Crystal	Space group	System	Theory	Remark	Result	experimental value
Sn5Si4Ge	R3m	-	GFN1-xTB (tight binding)	-	energy of mixing from SnGe and SnSi in the R3m structure -7.398 meV/atom	-
CdHgZnS3	Imm2, No. 44	-	Stillinger-Weber (force field)	-	volume 23.1 Å³ per atom	-
InGaBi2	P-4m2	(001) surface, 14.3 Å film	MACE-MPA-0 (machine-learned potential)	-	surface energy 0.14 J/m²	-
CoAl2O4	Fd-3m, No. 227	-	DFT-HSE06	-	theoretical widest gap near the Fermi level 5.093 eV; theoretical gap between filled and empty levels 5.093 eV; largest spin moment on one atom 2.502 μB	ordered moment = 2.4 μB (spinel, powder, for Co, 1.6 K, zero-field 59Co NMR with measured hyperfine coupling); CoAl2O4 (Fd-3m): band gap = 3.9 eV (powder, nanostructure, diffuse reflectance)
Ga5AlPAs5	Pm, No. 6	Ge_Ga defect (site 1 of 5), on 1 of 10 sublattice sites	DFT-PBE	-	lattice constant a 7.029 Å; lattice constant b 4.058 Å; lattice constant c 9.910 Å; mean distance from the doped site to its 4 nearest neighbours 2.521 Å; change in volume per atom 1.442 %	-
LiHg	R-3m, No. 166	neutral N_i defect, 32-atom host supercell	DFT-PBEsol	-	largest shift of a host atom 0.790 Å	-
NbMoSe4	P-3m1, No. 164	neutral V_Se defect (site 3 of 4), 36-site supercell, all Δμ = 0 relative to the elemental phases	PET-OMat-S (machine-learned potential)	doubtful: it includes the strain energy of another functional's geometry	formation energy 2.29 eV	-
ferroelectric LiNbO3	R3c, No. 161	-	DFT-PBEsol	-	mean electronic relative permittivity 5.447; long-wavelength refractive index (mean over directions) 2.334; birefringence (extraordinary less ordinary index) -0.040	electronic permittivity = 4.5 (single crystal, at 1060 nm, square of refractive index at 1.06 um), refractive index = 2.21 (at 1550 nm), size of the birefringence = 0.09 (single crystal, at 589 nm)
Mo3SeS5	Cm, No. 8	-	PBE+D3(BJ)	-	volume 17.6 Å³ per atom	-
(10-10) C14 Laves phase CaLi2 surface	P63/mmc, No. 194	slab thickness = 15.9 Å	DFT-r2SCAN	-	work function 2.87 eV	-
Ga4SeS3	Cm, No. 8	-	rev-vdW-DF2	-	mean electron effective mass 0.17 electron masses	-
In2Al2N3As	Cm, No. 8	-	PET-MAD-S 1.6+D3(BJ) (machine-learned potential)	-	formation energy -0.57 eV per atom	-
Ge4Se3S	-	two-dimensional (2D) nanosheet	DFT-PBE	-	ionization potential 4.60 eV	-
SnPtSe4	C2/m, No. 12	two-dimensional (2D) nanosheet, number of layers: 1	PBE+D3(BJ)	-	electron affinity 4.61 eV	-
InTe	P63/mmc	sheet, 3 layers	r2SCAN+rVV10	-	cleavage energy 0.23 J/m²	-
InAl3As4	P-43m	Pb substituting for Al, 1 in 12	PBEsol+D3(BJ)	-	theoretical widest gap near the Fermi level 0.567 eV; theoretical gap between filled and empty levels 0.000 eV	-
CdZnSe2	R3m, No. 160	-	PET-OMat-S (machine-learned potential)	-	volume 26.7 Å³ per atom	-
TaW2Mo3	Cmm2	-	MACE-MPA-0 (machine-learned potential)	-	bulk modulus 324 GPa	-
Bi4Se2S3Te	Cm	-	DFT (LDA)	-	mean electron effective mass 0.18 electron masses	-
(100) PbFCl-type ZrOS surface	-	slab thickness = 9.0 Å	r2SCAN+D3(BJ)	-	ionization potential 6.15 eV	-
(10-10) Cu2Al3 surface	P-3m1, No. 164	slab thickness = 7.2 Å	DFT-PBE	-	mean distance to the nearest neighbour 2.486 Å; distance between the film's outermost nuclei 5.897 Å; shortest distance between two atoms 2.457 Å	-
(100) MnFeNi2 surface	I-4m2, No. 119	slab thickness = 5.3 Å	DFT-PBE	-	surface energy 2.08 J/m²	-
Pt	-	neutral V_Pt defect, 27-atom host supercell	RPBE	-	density of states within about 0.4 eV of the Fermi level 1.420 states/eV per atom	-
MnHgSe2	Cm, No. 8	-	DFT-PBE	-	lattice constant a 7.353 Å; lattice constant b 4.307 Å; lattice constant c 7.380 Å	-